Calculated properties

DFT-HSE06 predicts that MnS (space group Fm-3m) (remark: not the ground state) has a bulk modulus of 86 GPa. In experiments on it, the bulk modulus is 81 GPa (alabandite, isothermal, static compression).
DFT-PBEsol gives BaCaAsH (space group P6$_3$mc) a bulk modulus of 33 GPa.
MACE-MPA-0 (machine-learned potential) gives Ba$_2$IrCuO$_6$ (space group I4/m) a bulk modulus of 79 GPa.
DFT-PBEsol predicts that Sr2Sc2O5 (space group P4/mmm) has a bulk modulus of 122 GPa.
DFT-PBEsol gives Ga$_3$NP$_2$ (space group P3m1) a bulk modulus of 99 GPa.
MACE-MPA-0 (machine-learned potential) gives BaAu2Si (space group P63/mmc) a bulk modulus of 51 GPa.
DFT-PBEsol predicts that CaLaAuCu (space group F-43m) has a bulk modulus of 63 GPa.
PET-OMat-S (machine-learned potential) gives FePtNi$_3$ (space group Cmcm) a bulk modulus of 184 GPa.
DFT-PBEsol predicts that Mg$_2$GdCu (space group I4/mmm) has a bulk modulus of 52 GPa.
PET-MAD-S 1.6 (machine-learned potential) predicts that Ag$_8$In (space group I4/mmm) has a bulk modulus of 83 GPa.
PET-OMAD-S (machine-learned potential) predicts that ordered RuSi$_{0.5}$Ge$_{0.5}$ (space group P3m1) has a bulk modulus of 235 GPa.
MACE-MPA-0+D3(BJ) (machine-learned potential) predicts that TeBiCl (space group P3m1) has a bulk modulus of 23 GPa. As measured, TeBiCl (hexagonal layered low-pressure phase, P63mc) has a bulk modulus of 29 GPa (high-pressure powder XRD).
MACE-MPA-0 (machine-learned potential) predicts that YbCuIn2 (space group Cmcm) has a bulk modulus of 53 GPa.
DFT (LDA) predicts that Sr$_3$Ga (space group P4/mmm) has a bulk modulus of 24 GPa.
PET-MAD-S 1.6+D3(BJ) (machine-learned potential) predicts that BaAsBS$_4$ (space group C2/m) has a bulk modulus of 28 GPa.
MACE-MPA-0 (machine-learned potential) predicts that RhSn2 (space group Pnma) has a bulk modulus of 94 GPa.
DFT-HSE06 predicts that Ti2ScN (space group R-3m) (on the lattice of Ti2GaN) has a bulk modulus of 209 GPa.
SevenNet-l3i5 (machine-learned potential) predicts that IrFeBi2O8 (space group Cmmm) has a bulk modulus of 131 GPa.
EAM (force field) gives Cu$_5$Al$_7$ (space group Amm2) a bulk modulus of 99 GPa.
PET-OMAD-S (machine-learned potential) predicts that PdPtLiZn (space group I4/mmm) (cell parameters taken from PdPtAuZn) has a bulk modulus of 63 GPa.
DFT-PBEsol gives Pt$_3$PdGe$_4$ (space group Pm) a bulk modulus of 161 GPa.
PET-OMat-S (machine-learned potential) predicts that Y$_2$Au$_4$In$_3$ (space group P-3m1) has a bulk modulus of 74 GPa.
PET-OMat-S (machine-learned potential) predicts that ScRh$_4$Al$_3$ (space group Pmmm) has a bulk modulus of 175 GPa.
BEEF-vdW gives Co$_7$Au (space group Fm-3m) (remark: doubtful: the cell is unstable against strain in DFT) a bulk modulus of 175 GPa.
DFT-PBEsol predicts that Ba$_3$HfZr$_2$As$_6$ (space group C2/m) has a bulk modulus of 69 GPa.
DFT-HSE06 predicts that Ta2Co3Cu (space group R-3m) has a bulk modulus of 246 GPa.
DFT-PBEsol predicts that Heusler ZrPd$_2$In has a bulk modulus of 158 GPa.
DFT-PBEsol gives LaLuBi$_2$ (space group P4/mmm) a bulk modulus of 56 GPa.
DFT-PBEsol predicts that Co$_3$Mo$_2$Al (space group P4/mmm) has a bulk modulus of 252 GPa.
DFT-r2SCAN gives VPdSi (space group Pnma) (remark: doubtful) a bulk modulus of 180 GPa.
PET-OMAD-S (machine-learned potential) predicts that V$_4$Mo$_3$Ru$_2$ (space group P-3m1) has a bulk modulus of 241 GPa.
DFT-r2SCAN gives CrRh$_2$ (space group Pnma) a bulk modulus of 288 GPa.